DFT results

cubic Laves phase Ir₂Sc; revPBE; atomic volume: 17.1 A^3/atom; vs measured: volume 16.53 Å³/atom (diffraction)
rock-salt CaSe in Fm-3m; r2SCAN+rVV10; atomic volume: 25.8 A^3/atom
tetragonal Mo₅Si₃; SCAN; atomic volume: 14.1 A^3/atom; vs measured: volume 14.17 Å³/atom (diffraction)
D03-ordered AlFe₃; r2SCAN; atomic volume: 12.1 A^3/atom
Ag4V2O7 in Pbca; r2SCAN+D4; atomic volume: 13.3 A^3/atom
Ti₃O₇H₂ in C2/m; r2SCAN+D4; atomic volume: 11.5 A^3/atom; vs measured: volume 11.31 Å³/atom (300 K, diffraction)
FeCuSe₂ in P4̄2m; LDA; atomic volume: 18.6 A^3/atom; vs measured: FeCuSe2 (P-42c): volume 21.12 Å³/atom (diffraction)
Ba₅B₃O₉F in Pnma; HSEsol; atomic volume: 15.8 A^3/atom; vs measured: volume 16.12 Å³/atom (293 K, diffraction)
rock-salt CsH in Fm-3m; revTPSS; atomic volume: 32.4 A^3/atom; vs measured: volume 32.40 Å³/atom (diffraction)
pyrite-type MnTe2 in Pa-3; r2SCAN+D4; atomic volume: 27.5 A^3/atom; vs measured: volume 27.89 Å³/atom (diffraction)
inverse Heusler GaCoFe₂; rVV10; atomic volume: 11.9 A^3/atom; vs measured: GaCoFe2 (Fm-3m): volume 11.99 Å³/atom (diffraction)
rock-salt YbSe in Fm-3m; MS2; atomic volume: 23.9 A^3/atom; vs measured: volume 22.67 Å³/atom (diffraction)
L12 SnPd₃; HSE06; atomic volume: 16.0 A^3/atom; vs measured: volume 15.61 Å³/atom (diffraction)
NbAlCa₂O₆ in P2₁/c; PBE; atomic volume: 11.3 A^3/atom
hexagonal CdS; PBE; atomic volume: 26.0 A^3/atom; vs measured: volume 25.12 Å³/atom (diffraction)
Ni2In-type GaPtMn; rVV10; atomic volume: 15.4 A^3/atom; vs measured: volume 15.08 Å³/atom (diffraction)